Calculated properties

trigonal Cl6KNaTa (space group P-31c); HSE; computed band gap 1.4 eV
orthorhombic Ag2Si3Y2 (space group Cmcm); r²SCAN; mean Bader basin volume (Y) 15.9 Å³; mean Bader basin volume (Ag) 19.4 Å³; mean Bader basin volume (Si) 21.2 Å³
half-Heusler NiSnTi; r²SCAN; shear modulus 76.5 GPa; Young's modulus 194 GPa; Poisson ratio 0.26; density 7.27 g/cm³; hydrostatic bulk modulus 137 GPa; universal anisotropy index 0.02 [observed: shear modulus 67.5 GPa (half-Heusler, isotropic polycrystal, printed as c44, RUS), Young's modulus 171.6 GPa (half-Heusler, polycrystal, RUS), Poisson's ratio 0.271 (half-Heusler, polycrystal, RUS), density 7.14 g/cm³ (AgAsMg type, powder, X-ray density), bulk modulus 124.9 GPa]
orthorhombic CHfNb (space group Pmn21); r²SCAN; interband ε2 (3 eV) 13; interband ε2 (5 eV) 10
orthorhombic Ir3TiZr2 (space group Imma); r²SCAN; magnetic moment 0.0 μB/atom
monoclinic P2Pd3Rb2 (space group C2); r2SCAN+rVV10; mean Bader charge (Rb) 0.76 e; mean Bader charge (Pd) -0.26 e; mean Bader charge (P) -0.37 e
alpha-Cl3Mo (space group C2/m); HSE; sizes of the largest moments within atomic spheres (Mo) 2.08 μB
rhombohedral Fe7Pt6 (space group R-3m); r²SCAN; formation energy -0.2 eV/atom
tetragonal Cu6Ge2La (space group P4/mmm); r²SCAN; electrons per atom (filled shells, La 5d) 2.3; band centre from the Fermi level (filled shells, La 5d) -2.70 eV; electrons per atom (filled shells, La 4f) 0.2; band centre from the Fermi level (filled shells, La 4f) -2.04 eV; electrons per atom (filled shells, Cu 3d) 9.8; band centre from the Fermi level (filled shells, Cu 3d) -3.15 eV
Y2IrGa2 (space group C2/m), 193Ir Mössbauer spectrum; r²SCAN; isomer shift against Ir metal (Ir) 0.65 mm/s
KAgZnCl4 (space group P21/m); r2SCAN+rVV10; electron mass (along a) 0.40 m_e; electron mass (along b) 0.41 m_e; electron mass (normal to the ab plane) 0.47 m_e
Sr2HoNbO6 (space group P21/c); r²SCAN; electron mass (along b) 0.92 m_e; electron mass (at 2° from a) 1.0 m_e; electron mass (at 2° from the normal to the ab plane) 1.2 m_e
tetragonal Al2Au2Sr (space group P4/nmm); r²SCAN; interband ε2 (3 eV) 5.9; interband ε2 (5 eV) 5.4
rhombohedral O3Y2 (space group R-3c); r²SCAN; electron mass (in the ab plane) 0.66 m_e; electron mass (along c) 0.45 m_e
CsKSnO3 (space group Cmcm); r²SCAN; electrons per atom (filled shells, Cs 5p) 5.9; band centre from the valence band top (filled shells, Cs 5p) -7.44 eV; electrons per atom (filled shells, K 3p) 6.0; band centre from the valence band top (filled shells, K 3p) -11.94 eV; electrons per atom (filled shells, Sn 5s) 0.7; band centre from the valence band top (filled shells, Sn 5s) -5.58 eV
Mg2TiIr3 (space group Cmmm); r²SCAN; reflectance (450 nm) 50 %; reflectance (550 nm) 49 %; reflectance (633 nm) 53 %; reflectance (650 nm) 54 %
tetragonal Cs2In3 (space group I4/mmm); r²SCAN; bulk modulus 17 GPa
cubic Rb4S12SrU3 (space group Im-3m); r2SCAN shifted to the HSE06 gap + spin-orbit coupling; direct absorption at 589 nm 21 per μm; efficiency of an ideal solar cell 0.5 μm thick by direct absorption 30.1 %
monoclinic ordered Zr0.5Ti0.5Mn2 (space group C2/m); r²SCAN; quadrupole coupling size (Ti) 7.04 MHz; highest NQR line (Ti) 1.43 MHz
YRuGa4 (space group P21/m); r²SCAN; field gradient Vzz (Y) -3.52 ×10²¹ V/m²; field gradient's asymmetry (Y) 0.19; field gradient Vzz (Ru) 4.54 ×10²¹ V/m²; field gradient's asymmetry (Ru) 0.98; quadrupole coupling size (Ru) 50.5 MHz; highest NQR line (Ru) 13.4 MHz
monoclinic C14H14N4S4 (space group C2/c); r2SCAN+rVV10; distance to the next valence band 0.00 eV
orthorhombic MnNOSi (space group Pca21); r²SCAN; states at the Fermi level 0.033 per eV per atom
LaNi4Ir (space group Cmmm); r²SCAN; resistivity times mean free path along worst axis 16.1 ×10⁻¹⁶ Ω m²; spin polarisation of current 2 %
monoclinic Se10Ta4W (space group Cm); r2SCAN+rVV10; nearest neighbours (Ta–Se) 2.52 Å; nearest neighbours (W–Se) 2.56 Å